| crystal | symmetry | system | theory | remark | result | experiment |
|---|---|---|---|---|---|---|
| InAl3P4 | R3m | neutral Al vacancy (site 1 of 3), 32-atom cell | LAK | doubtful: the moment doesn't fit the electron count, so bands are partly filled on this k-mesh | computed maximum bandgap in the neighbourhood of the Fermi energy 1.024 eV; computed energy gap between occupied and unoccupied states 0.000 eV | - |
| SrHOI | C2/m | - | PBEsol | - | computed maximum bandgap in the neighbourhood of the Fermi energy 3.839 eV; computed energy gap between occupied and unoccupied states 3.839 eV | - |
| InAlB$_{4}$N$_{6}$ | P3m1 | Ge dopant on a B site (Ge$_\text{B}$) (site 1 of 4), with 8.33% germanium | HSE06 | - | computed maximum bandgap in the neighbourhood of the Fermi energy 0.844 eV; computed energy gap between occupied and unoccupied states 0.000 eV | - |
| 4H-SnS$_{2}$ | - | Rh dopant on a Sn site (Rh$_\text{Sn}$), 1 in every 8 substituted | HSE06 | - | computed maximum bandgap in the neighbourhood of the Fermi energy 1.428 eV; computed energy gap between occupied and unoccupied states 0.000 eV | undoped SnS2 (4-layer polytype, P63mc): band gap 2.22 eV (optical absorption) |
| Ga8Te2Se3S3 | P1 | - | HSE06+D3(BJ) | - | computed maximum bandgap in the neighbourhood of the Fermi energy 1.274 eV; computed energy gap between occupied and unoccupied states 1.274 eV | - |
| ZnMn$_{3}$O$_{7}$ | R-3 | Cd dopant on a Zn site (Cd$_\text{Zn}$), 1 in every 4 substituted | HSE06 | not the ground state | computed maximum bandgap in the neighbourhood of the Fermi energy 3.465 eV; computed energy gap between occupied and unoccupied states 3.465 eV; total magnetization of the cell 36 μ_B; highest spin moment of any atom 2.745 μ_B | - |
| KO$_{2}$Cl | Cmcm | - | HSE06 | - | computed maximum bandgap in the neighbourhood of the Fermi energy 4.159 eV; computed energy gap between occupied and unoccupied states 4.159 eV | - |
| Sr2ScRuO6 | C2/m | - | r2SCAN+D3(BJ) | not the ground state | computed maximum bandgap in the neighbourhood of the Fermi energy 0.645 eV; computed energy gap between occupied and unoccupied states 0.645 eV | - |
| orthorhombic LaLuO$_{3}$ | - | S dopant on an O site (S$_\text{O}$) (4-fold site), 1 in every 24 substituted | HSE06 | - | computed maximum bandgap in the neighbourhood of the Fermi energy 5.712 eV; computed energy gap between occupied and unoccupied states 5.712 eV | undoped LaLuO3 (perovskite, Pnma): optical gap 5.6 eV |
| Ba2LaTaO6 | C2/m | As substituting for O (4-fold site), 1 in 24 | r2SCAN0 | doubtful | computed maximum bandgap in the neighbourhood of the Fermi energy 2.862 eV | - |
| CsAlF$_{4}$ | P-62m | Zn dopant on an Al site (Zn$_\text{Al}$), 1 in every 6 substituted | HSE06 | - | computed maximum bandgap in the neighbourhood of the Fermi energy 7.433 eV; computed energy gap between occupied and unoccupied states 1.594 eV; total magnetization of the cell 1 μ_B; highest spin moment of any atom 0.292 μ_B | - |
| Ba$_{2}$BiNbO$_{6}$ | I4/m | neutral Nb vacancy (V$_\text{Nb}$), supercell size: 40 atoms | HSE06 | - | computed maximum bandgap in the neighbourhood of the Fermi energy 0.982 eV | Ba2BiNbO6 (double perovskite, R-3): band gap 2.8 eV (film, 300 K, UV-vis-NIR absorption) |
| Cs2GeSe3 | C2/m | As substituting for Se (site 1 of 3), 1 in 18 | HSE06 | - | computed maximum bandgap in the neighbourhood of the Fermi energy 1.565 eV; computed energy gap between occupied and unoccupied states 1.565 eV; total magnetization of the cell 1 μ_B; highest spin moment of any atom 0.435 μ_B | - |
| Al$_{2}$B$_{2}$P$_{3}$Sb | R3m | neutral P vacancy (V$_\text{P}$) (site 3 of 3), supercell size: 32 atoms | HSE06 | - | computed maximum bandgap in the neighbourhood of the Fermi energy 0.636 eV; computed energy gap between occupied and unoccupied states 0.636 eV; total magnetization of the cell 1 μ_B; highest spin moment of any atom 0.320 μ_B | - |
| LiScTi$_{2}$O$_{6}$ | Pmc2$_{1}$ | neutral O vacancy (V$_\text{O}$) (next to 1 Li and 2 Ti), supercell size: 40 atoms | HSE06 | - | computed maximum bandgap in the neighbourhood of the Fermi energy 3.554 eV; computed energy gap between occupied and unoccupied states 1.333 eV | - |
| TiRuO$_{3}$ | R-3 | neutral O vacancy (V$_\text{O}$), supercell size: 40 atoms | GW (G0W0 from r2SCAN) | - | computed maximum bandgap in the neighbourhood of the Fermi energy 1.024 eV; computed energy gap between occupied and unoccupied states 1.024 eV | - |